{"compound": "B1 BaSe", "system": "-1% uniaxial strain along [111]", "method": "rev-vdW-DF2", "calculated energy band gap [eV]": 2.02, "expt.": "unstrained BaSe (NaCl type, Fm-3m): band gap 3.42 eV (single crystal, 2 K, indirect, X conduction band to Gamma valence band)"}
{"compound": "TaKO₃", "space_group": "Pm3̄m", "system": "+1.5% biaxial strain in the (001) plane, other dimensions held", "method": "DFT-LDA", "calculated energy band gap [eV]": 1.98, "expt.": "unstrained TaKO3 (Pm-3m): band gap 3.5 eV (powder, diffuse reflectance)"}
{"compound": "InAl2As2Sb", "space_group": "I-4m2", "system": "on the lattice of GaAl2As2Sb", "method": "PBE0@PBE", "calculated energy band gap [eV]": 2.26}
{"compound": "Mg₄TeSe₃", "space_group": "Cm", "method": "vdW-DF-C09", "calculated energy band gap [eV]": 2.15}
{"compound": "Zn₂BeS₂Se", "space_group": "P3m1", "system": "-1.5% biaxial strain in the (0001) plane", "method": "HSE06@PBE", "calculated energy band gap [eV]": 3.05}
{"compound": "Li₅Y", "space_group": "P6/mmm", "method": "AM05", "calculated energy band gap [eV]": 0.00}
{"compound": "NaNCO", "space_group": "R3m", "system": "+1.5% biaxial strain in the (0001) plane, other dimensions held", "method": "DFT (PBEsol)", "calculated energy band gap [eV]": 4.36}
{"compound": "KCaF3", "space_group": "Pm-3m", "method": "HSE06@PBE", "calculated energy band gap [eV]": 8.43, "expt.": "KCaF3 (Pnma): band gap 10.86 eV"}
{"compound": "AuCuPd₂", "space_group": "P3m1", "method": "WC", "calculated energy band gap [eV]": 0.00}
{"compound": "BN", "space_group": "P6̄m2", "system": "at 6 GPa", "method": "GW (G0W0@PBE)", "calculated energy band gap [eV]": 5.74, "expt.": "BN (P-6m2) at ambient pressure: optical gap 6.04 eV (deep-UV cryogenic micro-photoluminescence of the exciton)"}
{"compound": "ZnTe", "space_group": "F-43m", "method": "DFT-LDA", "calculated energy band gap [eV]": 1.10, "expt.": "band gap 2.26 eV (bulk)"}
{"compound": "BAlPSb", "space_group": "P3m1", "method": "HSE06@PBE", "calculated energy band gap [eV]": 1.25}
{"compound": "delafossite AlCuO₂", "space_group": "R3̄m", "system": "-3% biaxial strain in the (0001) plane", "method": "B3LYP", "calculated energy band gap [eV]": 3.95}
{"compound": "PtHfSi", "space_group": "F4̄3m", "system": "+1.2% biaxial strain in the (001) plane", "method": "GLLB-SC", "calculated energy band gap [eV]": 1.45}
{"compound": "HfWC₂", "space_group": "P6̄m2", "method": "revTPSS", "calculated energy band gap [eV]": 0.00}
{"compound": "AgCl", "space_group": "P6₃mc", "method": "optB88-vdW", "calculated energy band gap [eV]": 1.18, "expt.": "AgCl (Fm-3m): band gap 3.25 eV (indirect)"}
{"compound": "AlN", "system": "-2% biaxial strain in the (0001) plane", "method": "DFT (PBEsol)", "calculated energy band gap [eV]": 4.45, "expt.": "unstrained AlN (wurtzite, P63mc): band gap 6.23 eV (direct)"}
{"compound": "TiPdGe", "space_group": "F-43m", "system": "at 5 GPa", "method": "HSE03", "calculated energy band gap [eV]": 0.89}
{"compound": "Mg3Sb2", "space_group": "P-3m1", "system": "at 1 GPa", "method": "GW (G0W0@PBE)", "calculated energy band gap [eV]": 0.53, "expt.": "Mg3Sb2 (P-3m1) at ambient pressure: band gap 0.8 eV"}
{"compound": "CdMgS₂", "space_group": "P4̄m2", "method": "HSE06@PBE", "calculated energy band gap [eV]": 3.11}
{"compound": "Al₂GaN₃", "space_group": "P3m1", "method": "GW (G0W0@PBE)", "calculated energy band gap [eV]": 4.29, "expt.": "Al2GaN3 (alloy, P63mc): band gap 4.87 eV (film, optical transmittance and reflectance)"}
{"compound": "BeK₄Sb₂", "space_group": "R3̄m", "method": "HSE06@PBE", "calculated energy band gap [eV]": 1.68}
{"compound": "rock-salt CaTe", "space_group": "Fm3̄m", "system": "at 8 GPa", "method": "hybrid DFT (HSE06)", "calculated energy band gap [eV]": 1.68, "expt.": "CaTe (Fm-3m) at ambient pressure: optical gap 4.1 eV"}
{"compound": "zinc-blende FeN", "space_group": "F4̄3m", "method": "DFT (r2SCAN)", "calculated energy band gap [eV]": 0.00}